Calculated properties

BaO6SnSrZr in P42/mmc, tetragonal / PBEsol / relative energy vs. F-43m ordering 8.014 meV per atom
hcp Ir, +2% biaxial strain in (0001), no Poisson relaxation / PET-MAD-S 1.6 (machine-learned potential) / lowest zone-centre optic mode frequency (negative when imaginary) 101.4 cm-1
Ge3Si3N8 in R-3m / HSE06 / calculated lowest direct band-gap energy E_dir 4.005 eV
O4TiW in I-4m2, tetragonal / vdW-DF-C09 / ΔEf -2.67 eV atom⁻¹
PbSeSnTe in Pmn21, orthorhombic / PBE (remark: doubtful: the k-points may have missed a band edge, or a crossing of bands) / electron band mass 0.17 m₀
Bi4S3Se3, 2D slab / vdW-DF2 / calculated band gap Eg 0.90 eV
MoAl in Cmmm, +1.5% uniaxial strain along [100] / rSCAN / density of states within about 0.2 eV of the Fermi energy 0.542 states/eV per atom
AgTa in Cmmm, orthorhombic, at the lattice parameters of WAg / PBE / lowest zone-centre optic mode frequency (negative when imaginary) -54.95 cm-1
chalcopyrite CuGaS2, I-42d before relaxation / PBE (remark: doubtful) / static εr 11.6; vs experiment: static permittivity 7.6
B3Hg4O10Sb in Cm, monoclinic / PBE / mean distance between the Hg site and its first-shell neighbors 2.608 Å
AgAuNi2 in Pmm2, orthorhombic, -1% [100] uniaxial strain / MACE-MPA-0 (machine-learned potential) / energy difference ΔE with respect to the unstrained lattice 0.624 meV per atom / applied uniaxial stress (σ > 0 for tension) -1.410 GPa
CdMn2O3 in C2/m, spins alternating (010) planes / LDA / net magnetic moment μ 0.00 Bohr magnetons per atom
AsLi2Mn2P in P4mm, tetragonal / PBE / net magnetic moment μ 0.00 Bohr magnetons per atom
HgSbSe2 in P3m1, trigonal / LDA (VWN) / density of states within about 0.2 eV of the Fermi energy 0.627 states/eV per atom / average band velocity magnitude at EF 2.635 10⁵ m/s
SiSn2 in P3m1, trigonal / PBEsol (remark: doubtful) / G_Hill 17.03 GPa / isotropic Young's modulus in the Voigt–Reuss–Hill (VRH) scheme 45.69 GPa / elastic stiffness coefficient c11 71.17 GPa / elastic stiffness coefficient c12 48.85 GPa / elastic stiffness coefficient c13 23.10 GPa / elastic stiffness coefficient c33 99.43 GPa
hcp La / PBE+SOC / cell volume per atom 37.6 Å^3/atom; vs experiment: La (Fm-3m): volume 37.30 Å³/atom (diffraction)
ScNbP2 in Pmc21 / r2SCAN / mass density 5.167 g/cm3 / average nearest-neighbor distance ⟨dNN⟩ 2.547 Å / unit cell dimension a 4.240 Å / b-axis lattice constant 4.857 Å / cell length c 6.236 Å / average distance from the P site to its 2 nearest neighbors 2.587 Å
Al3In in P-6m2, hexagonal, at the lattice parameters of CdAl3 / WC (remark: without LO-TO splitting) / ω_max(Γ) 336 cm-1
O5PW in Pnma, orthorhombic / PBEsol / cell volume per atom 14.2 Å^3/atom; vs experiment: O5PW (Pna21): volume 13.67 Å³/atom (diffraction)
FeTeSe in Pmn21, +1% biaxial strain in the (001) plane / LDA (remark: doubtful: the gap is so narrow that the bands may be crossed or inverted) / calculated lowest direct band-gap energy E_dir 0.486 eV
MgO4Zn3 in Pmm2, orthorhombic / PET-OMat-S (machine-learned potential) / cell volume per atom 12.4 Å^3/atom
Co2FeNi in C2/m, monoclinic / PET-OMat-S (machine-learned potential) / incompressibility 175 GPa
cubic Cl6K2Re / r2SCAN / hole eff. mass (directional harmonic avg.) 1.818 m₀ / maximum atom-resolved spin moment 2.472 μB; vs experiment: ordered moment 2.6 μB (for Re, neutron diffraction)
Ag2PtGa in F-43m / PBE / lowest zone-centre optic mode frequency (negative when imaginary) 92.73 cm-1
O8Ti3Zr in Cm, monoclinic, -1.5% biaxial strain parallel to (010) / PBEsol / cell volume per atom 11.9 Å^3/atom
CdMgS2 in R3m, rhombohedral / PBEsol / ΔEf -1.02 eV atom⁻¹
S4SnTi in P3m1, trigonal, at the lattice parameters of SnGeS4 / GW (G0W0@PBE) / calculated band gap Eg 1.33 eV
BaO6SrTi2 in Fm-3m, cubic, -2.4% biaxial strain parallel to (110) / CHGNet 0.3.0 (machine-learned potential) / cell volume per atom 12.3 Å^3/atom
cubic perovskite CaSnO3 in Pm-3m / PBE / cell volume per atom 13.4 Å^3/atom; vs experiment: volume 12.28 Å³/atom (diffraction)
tetragonal Si2W, -3.6% biaxial strain parallel to (001) / PBE / cell volume per atom 12.9 Å^3/atom; vs experiment: unstrained Si2W (I4/mmm): volume 13.48 Å³/atom (diffraction)
Cd2SeTe in P-4m2 / PBE / electron band mass 0.04 m₀
C4Si3Sn in P-43m, cubic / PBEsol (remark: without LO-TO splitting) / ω_max(Γ) 786 cm-1